Q: What does DFT (r2SCAN) give for a Cl_{Te} center (next to 1 Cd, 1 Pb and 4 Sn) in lead cadmium tin telluride (Pb2CdSnTe4) (P4mm, #99) (1-in-16 replacement)?
A: The cell parameter a is 4.521 Å, the c-axis lattice parameter is 12.76 Å, the ⟨d⟩ from the doped site to its 6 NNs is 3.236 Å and the ΔV_atom/V_atom is -0.053 %.

Task: estimate the DFT (PBEsol) result for an Yb_{Ba} center in cubic perovskite BaNbO3 (1-in-8 replacement).
Answer: cell parameter a 4.064 Å and ΔV_atom/V_atom -0.634 %

Task: estimate the DFT (r2SCAN) result for Cd3 Mg2 S1 Te4 (Cm, #8).
Answer: cell parameter a 14.95 Å, b-axis lattice constant 4.505 Å and c-axis lattice parameter 11.04 Å

Q: What does DFT (r2SCAN) give for Ta substituting for Zr (next to 6 Cu and 6 P) in Zr3Fe2Cu2P4 (P-3m1) (1 in 9)?
A: The cell parameter a is 3.724 Å, the c-axis lattice parameter is 13.28 Å, the ⟨d⟩ from the doped site to its 12 NNs is 2.800 Å and the ΔV_atom/V_atom is -0.984 %.

Task: estimate the DFT (r2SCAN) result for Al5 As4 Ga1 Sb2 (P2, #3).
Answer: cell parameter a 5.843 Å, b-axis lattice constant 5.845 Å and c-axis lattice parameter 9.224 Å

Task: estimate the DFT (r2SCAN) result for a Si_{Ga} center (site 1 of 2) in gallium aluminum arsenide (Ga2AlAs3) (C2221, #20) (1-in-8 replacement).
Answer: cell parameter a 5.711 Å, b-axis lattice constant 16.82 Å, c-axis lattice parameter 5.705 Å, ⟨d⟩ from the doped site to its 4 NNs 2.406 Å and ΔV_atom/V_atom 0.131 %

Task: estimate the DFT (r2SCAN) result for an Ag_{Cu} center in kapellasite (H6Cu3ZnO6Cl2) (1-in-6 replacement).
Answer: cell parameter a 6.339 Å, c-axis lattice parameter 5.781 Å, ⟨d⟩ from the doped site to its 4 NNs 2.154 Å and ΔV_atom/V_atom 2.350 %

Q: What does DFT (r2SCAN) give for the Ca-Cu-Zn-Al compound CaCuZnAl (R3m, #160)?
A: The cell parameter a is 4.255 Å and the c-axis lattice parameter is 15.34 Å.

Q: What does DFT (r2SCAN) give for YRh4Ge2 (P42/mnm)?
A: The cell parameter a is 7.660 Å and the c-axis lattice parameter is 3.847 Å.

Q: What does DFT (r2SCAN) give for Al1 As2 Ga3 N2 (Pm, #6)?
A: The cell parameter a is 5.984 Å, the b-axis lattice constant is 3.545 Å and the c-axis lattice parameter is 6.191 Å.

Task: estimate the DFT (r2SCAN) result for a S_{Se} center (site 2 of 5) in Cd5 Se5 Te1 Zn1 (P1, #1) (1-in-10 replacement).
Answer: cell parameter a 4.327 Å, b-axis lattice constant 7.057 Å, c-axis lattice parameter 11.41 Å, ⟨d⟩ from the doped site to its 4 NNs 2.521 Å and ΔV_atom/V_atom -1.089 %

Task: estimate the DFT (PBEsol) result for a Co_{Au} center (site 2 of 3) in La-Au-Cu-Ga compound La2Au4CuGa3 (P-4m2, #115) (1-in-16 replacement).
Answer: cell parameter a 4.417 Å, c-axis lattice parameter 10.17 Å, ⟨d⟩ from the doped site to its 4 NNs 2.410 Å and ΔV_atom/V_atom -1.024 %

Measurements on W2C (Pbcn) find a = 4.719, b = 6.017, c = 5.181 Å (single crystal, single-crystal X-ray diffraction, on the paper's own axes).
Task: estimate the DFT (r2SCAN) result for ζ-Fe2N-type W2C.
Answer: cell parameter a 4.716 Å, b-axis lattice constant 6.081 Å and c-axis lattice parameter 5.206 Å

Q: What does r2SCAN+D3(BJ) give for a S_{Te} center (site 5 of 7) in Hf1 Se1 Te7 Zr3 (Pm, #6) (1-in-14 replacement)?
A: The cell parameter a is 6.812 Å, the b-axis lattice constant is 3.935 Å, the c-axis lattice parameter is 13.39 Å, the ⟨d⟩ from the doped site to its 3 NNs is 2.556 Å and the ΔV_atom/V_atom is -1.294 %.

Q: What does DFT (r2SCAN) give for a Ge_{Sn} center (next to 4 Sn) in ordered Si0.5Sn0.5 (I-4m2, #119) (20% Ge substitution)?
A: The cell parameter a is 4.181 Å, the c-axis lattice parameter is 29.67 Å, the ⟨d⟩ from the doped site to its 4 NNs is 2.617 Å and the ΔV_atom/V_atom is -4.189 %.

Experimentally, CsAu (Pm-3m) has a = 4.263 Å (X-ray diffraction) and a density of 7.065 g/cm³ (CsCl type).
Q: What does DFT (r2SCAN) give for B2 CsAu?
A: The cell parameter a is 4.280 Å, the crystallographic density Dx is 6.988 g cm⁻³, the average nearest-neighbor distance ⟨dNN⟩ is 3.706 Å and the average nearest-neighbor distance around Cs (CN = 8) is 3.706 Å.

Q: What does DFT (r2SCAN) give for a Pb_{Mg} center in Mg-Sc-Au compound MgSc3Au2 (Pmc21, #26) (1-in-4 replacement)?
A: The cell parameter a is 4.686 Å, the b-axis lattice constant is 8.416 Å, the c-axis lattice parameter is 6.396 Å, the ⟨d⟩ from the doped site to its 13 NNs is 3.233 Å and the ΔV_atom/V_atom is 0.925 %.

Task: estimate the DFT (r2SCAN) result for cesium copper gold chloride (Cs2CuAuCl6) (I4/mmm, #139).
Answer: cell parameter a 7.214 Å and c-axis lattice parameter 10.87 Å

Q: What does DFT (r2SCAN) give for the Y-Sc-Cu compound YSc2Cu (Cmcm, #63)?
A: The cell parameter a is 4.654 Å, the b-axis lattice constant is 11.06 Å, the c-axis lattice parameter is 7.210 Å, the crystallographic density Dx is 4.339 g cm⁻³, the average nearest-neighbor distance ⟨dNN⟩ is 2.650 Å and the shortest interatomic distance is 2.576 Å.

Q: What does DFT (r2SCAN) give for the Mg-Pt-Pd compound Mg2PtPd3 (Cmmm, #65)?
A: The cell parameter a is 4.015 Å, the b-axis lattice constant is 12.21 Å, the c-axis lattice parameter is 3.775 Å, the crystallographic density Dx is 10.10 g cm⁻³, the average nearest-neighbor distance ⟨dNN⟩ is 2.721 Å and the shortest interatomic distance is 2.683 Å.

Task: estimate the hybrid DFT (HSE06) result for a Zr_{Lu} center (site 2 of 3) in yttrium lutetium oxide (YLuO3) (Cm, #8) (1-in-6 replacement).
Answer: cell parameter a 13.78 Å, b-axis lattice constant 3.444 Å, c-axis lattice parameter 8.473 Å, ⟨d⟩ from the doped site to its 6 NNs 2.265 Å and ΔV_atom/V_atom -0.576 %

Q: What does DFT (r2SCAN) give for the Ti-Ta-Mo compound Ti6Ta2Mo (P-3, #147)?
A: The cell parameter a is 7.936 Å, the c-axis lattice parameter is 2.827 Å, the crystallographic density Dx is 8.023 g cm⁻³, the average nearest-neighbor distance ⟨dNN⟩ is 2.681 Å and the shortest interatomic distance is 2.664 Å.

Q: What does DFT (r2SCAN) give for Ru substituting for Rh in ThCr2Si2-type BaRh2As2 (I4/mmm) (10% Ru)?
A: The cell parameter a is 4.062 Å, the c-axis lattice parameter is 12.99 Å, the ⟨d⟩ from the doped site to its 4 NNs is 2.411 Å and the ΔV_atom/V_atom is 0.081 %.

Task: estimate the r2SCAN+D3(BJ) result for a P_{S} center (next to 1 Zn) in zinc indium sulfide (Zn2In2S5) (R3m, #160) (1-in-20 replacement).
Answer: cell parameter a 3.848 Å, c-axis lattice parameter 45.90 Å, average distance from the impurity site to its closest neighbour 2.243 Å and ΔV_atom/V_atom 0.283 %

Task: estimate the DFT (r2SCAN) result for a Cr_{Mo} center in Ta-W-Mo compound TaW6Mo (Cmmm, #65) (1-in-4 replacement).
Answer: cell parameter a 6.345 Å, b-axis lattice constant 8.979 Å, c-axis lattice parameter 4.486 Å, ⟨d⟩ from the doped site to its 8 NNs 2.718 Å and ΔV_atom/V_atom -0.692 %

Q: What does hybrid DFT (HSE06) give for a Si_{Zn} center in zinc tungsten oxide (ZnWO4) (P2/c, #13) (1-in-4 replacement)?
A: The cell parameter a is 4.571 Å, the b-axis lattice constant is 5.625 Å, the c-axis lattice parameter is 4.924 Å, the ⟨d⟩ from the doped site to its 6 NNs is 1.851 Å and the ΔV_atom/V_atom is -4.458 %.

Q: What does DFT (r2SCAN) give for a Sb_{In} center in rock-salt InTe (12.5% Sb substitution)?
A: The cell parameter a is 6.260 Å and the ⟨d⟩ from the doped site to its 6 NNs is 3.115 Å.

Q: What does DFT (r2SCAN) give for Ge1 O8 Si2 Sn1 (P2/m, #10)?
A: The cell parameter a is 4.376 Å, the b-axis lattice constant is 2.856 Å and the c-axis lattice parameter is 8.808 Å.

Task: estimate the DFT (PBEsol) result for a Eu_{K} center in tetragonal perovskite KNbO3 (1-in-6 replacement).
Answer: cell parameter a 3.988 Å, c-axis lattice parameter 3.989 Å, ⟨d⟩ from the doped site to its 12 NNs 2.759 Å and ΔV_atom/V_atom -0.979 %

Task: estimate the hybrid DFT (HSE06) result for Ag2 Ca1 Ge1 S4 (I222, #23).
Answer: cell parameter a 6.800 Å, b-axis lattice constant 7.358 Å, c-axis lattice parameter 7.143 Å, crystallographic density Dx 4.244 g cm⁻³, average nearest-neighbor distance ⟨dNN⟩ 2.367 Å and average nearest-neighbor distance around Ca (CN = 8) 3.182 Å

Task: estimate the DFT (r2SCAN) result for a Ta_{Ti} center in calcium titanium nitride (Ca4TiN4) (P-1, #2) (1-in-4 replacement).
Answer: cell parameter a 5.994 Å, b-axis lattice constant 6.019 Å, c-axis lattice parameter 9.018 Å, ⟨d⟩ from the doped site to its 4 NNs 1.962 Å and ΔV_atom/V_atom 1.440 %

Q: What does DFT (r2SCAN) give for a C_{B} center in tungsten iron boride (W2FeB2) (P4/mbm, #127) (1-in-12 replacement)?
A: The cell parameter a is 5.746 Å, the c-axis lattice parameter is 3.150 Å, the average distance from the impurity site to its closest neighbour is 1.779 Å and the ΔV_atom/V_atom is -0.442 %.